First-principles data

Within DFT (PBE), δ-NbN is found to have a cell volume per atom of 10.7 Å^3/atom. Experiment gives NbN (Fm-3m) a volume of 10.57 Å³/atom (diffraction).
Within rev-vdW-DF2, In7GaTe4Se4 (Pm) (-1% uniaxial strain along [100]) is found to have a cell volume per atom of 32.3 Å^3/atom.
Within PET-MAD-S 1.6 (machine-learned potential), MoV<sub>3</sub>Ti<sub>4</sub>N<sub>4</sub> (Pmm2) is found to have a G<sub>H</sub> of 97.31 GPa and an isotropic Young's modulus in the Voigt–Reuss–Hill (VRH) scheme of 250.9 GPa.
Within DFT-LDA, Al<sub>4</sub>SbAs<sub>3</sub> (P3m1) is found to have a CBM effective mass of 0.15 m₀.
Mo<sub>3</sub>NbTa<sub>4</sub>C<sub>4</sub> (Pm) was studied in MACE-MPA-0 (machine-learned potential), where its G<sub>H</sub> equals 109.7 GPa, its isotropic Young's modulus in the Voigt–Reuss–Hill (VRH) scheme equals 289.9 GPa, its Hill-averaged Poisson ratio equals 0.321, its longitudinal sound velocity v<sub>l</sub> (polycrystalline) equals 5.899 km s⁻¹, its transverse sound velocity v<sub>t</sub> of the polycrystalline aggregate equals 3.027 km s⁻¹ and its θ<sub>D</sub> from the mean sound velocity equals 425.8 K.
Pd2Au (Immm) (+6.75% shear strain between [100] and [010]) was studied in PBEsol+SOC, where its N(E) within ~0.2 eV of E<sub>F</sub> equals 1.241 states/eV per atom.
NbTaC<sub>2</sub> (C2) was studied in PET-OMAD-S (machine-learned potential), where its cell volume per atom equals 11.0 Å^3/atom.
Ir<sub>2</sub>TiZn (Fm-3m) (-0.8% biaxial strain in the (111) plane) was studied in DFT (PBE), where its energy difference ΔE with respect to the unstrained lattice equals 2.637 meV atom⁻¹ and its mean biaxial stress (tension positive) equals -3.702 GPa.
A 2D slab of NbAsBr was studied in MS2 (remark: doubtful), where its WF equals 4.13 eV.
Within MACE-MPA-0 (machine-learned potential), ZnCdCaSe<sub>3</sub> (P3m1) is found to have a lowest optical-branch frequency at the BZ center (negative for an imaginary mode) of 21.65 cm-1.
Within DFT (PBEsol), Ge<sub>3</sub>Sn (P2<sub>1</sub>/m) is found to have a cell volume per atom of 25.7 Å^3/atom.
Within DFT (PBEsol), Zn<sub>4</sub>Te<sub>3</sub>S (P-43m) (-1.6% biaxial strain in the (001) plane) (remark: doubtful) is found to have an average electronic part of the relative permittivity of 8.579.
Zr<sub>5</sub>Se<sub>6</sub>Te<sub>4</sub> (P3m1) was studied in rev-vdW-DF2, where its cell volume per atom equals 27.0 Å^3/atom.
Within BLYP, L12 Ni<sub>3</sub>Ge (Pm-3m) is found to have a mean magnitude of the group velocity on the Fermi surface of 1.617 10⁵ m/s.
10H-ZnS (P6<sub>3</sub>mc) (+1.2% uniaxial strain along [0001]) was studied in DFT (PBE), where its mean lateral strain ε<sub>lat</sub> equals -0.268 %.
YScN2 (P4/mmm) was studied in DFT (r2SCAN) (remark: doubtful), where its CBM effective mass equals 0.23 m₀.